Simulation summary

monoclinic Ce1 Cl1 Mo1 O4 in Pc, no. 7, on the r2SCAN+U structure by hybrid DFT (HSE06) -> calculated E_gap 2.73 eV
3R-ZrCl2 by hybrid DFT (HSE06) -> calculated Eg^dir 2.18 eV
hexagonal La2O3 in P-3m1, no. 164 by BLYP -> lattice parameter along the a axis 3.976 Å, cell parameter along the c axis 6.332 Å; vs experiment: a = 3.95, c = 6.15 Å (La2O3 type)
CeS in Fm-3m by PET-OMATPES (a learned potential that was trained on r2SCAN), at its own relaxed structure and not DFT's -> atomic volume 24.4 Å³/atom; vs experiment: volume 24.11 Å³/atom (diffraction)